HSE06 run on Cd2FeMgO8Sn2 [No. 17] finished: theoretical band gap = 0.69 eV
r2SCAN run on Ge5Sc2 [No. 166] finished: net magnetic moment = 0.00 μB per atom
r2SCAN run on CoMgNi(001) slab [No. 74] finished: surface energy = 1.89 J/m²
r2SCAN+rVV10 run on BiNbSn2 [No. 5] finished: formation energy = -0.08 eV per atom
r2SCAN run on Pd3B2 [C2/m] finished: volume = 11.2 Å³ per atom
r2SCAN run on As2HgS4 [No. 14] finished: density = 4.39 g/cm³, energy above competing phases = 22 meV/atom, cohesive energy = 2.72 eV/atom
r2SCAN run on Fe21Mg7NO39Zn2 [No. 8] finished: shear modulus = 74 GPa, Young's modulus = 194 GPa
r2SCAN run on CoGePd [No. 189] finished: shear modulus = 57 GPa, Young's modulus = 153 GPa
r2SCAN+rVV10 run on Al2Te5Ti [No. 2] finished: formation energy = -0.61 eV per atom
r2SCAN run on SiTi4 [No. 72] finished: theoretical band gap = 0.00 eV
r2SCAN run on C2S8Sc9 [No. 2], NSP calculation finished: density = 3.52 g/cm³, cohesive energy = 5.82 eV/atom, states at Fermi level = 0.544 per eV per atom
r2SCAN run on Cd2H4KMnO8 [No. 2] finished: net magnetic moment = 0.00 μB per atom
r2SCAN run on Al2Ni2SiY [No. 191] finished: volume = 15.0 Å³ per atom
r2SCAN+U+rVV10 run on CrSnSeO4 [P-1] finished: formation energy = -1.74 eV per atom
r2SCAN run on Sr2ZnGeS5 [Pbca] finished: formation energy = -1.41 eV per atom
r2SCAN run on Si3Ti2Y2 [No. 11] finished: density = 4.20 g/cm³, energy above competing phases = 261 meV/atom, cohesive energy = 5.10 eV/atom, states at Fermi level = 0.46 per eV per atom
a test of r2SCAN's magnetic order (no splitting calculated) run on KMnMoO4F [C2/c] (remark: not an altermagnet) finished: mean altermagnetic splitting in HSE06 = 0.000 eV
r2SCAN+rVV10 run on AlMoNbO7 [No. 12], NSP calculation finished: volume = 13.1 Å³ per atom
a test of r2SCAN+U's magnetic order (no splitting calculated) run on CuO3Y [No. 62] (remark: not an altermagnet) finished: mean altermagnetic splitting in HSE06 = 0.000 eV
HSE06 run on CuFeO2 [No. 154] finished: largest atomic moment = 3.78 μB, magnetisation = 0.00 T [experimental value: CuFeO2 (delafossite, rhombohedral, R-3m): saturation moment per atom 1.25 μB (powder, in a saturating field, 8 K, pulsed-field magnetization); CuFeO2 (R-3m): ordered moment 4.4 μB (for Fe, by neutron diffraction)]
r2SCAN run on Ga2Sn3Sr [No. 62] finished: theoretical band gap = 0.00 eV
r2SCAN+U run on Fe4MnO8Ra [No. 159] finished: shear modulus = 55 GPa, Young's modulus = 147 GPa
r2SCAN+rVV10 run on Ag5O4P [No. 31] finished: volume = 13.6 Å³ per atom
r2SCAN run on CNTa3 [No. 156] finished: formation energy = -0.83 eV per atom